Formula & expt. & Functional & Calculated energy band gap [eV] \\
\hline
delafossite CuNbN$_{2}$ & optical gap 1.3 eV (optical absorption onset) & hybrid DFT (HSE06) & 1.3 \\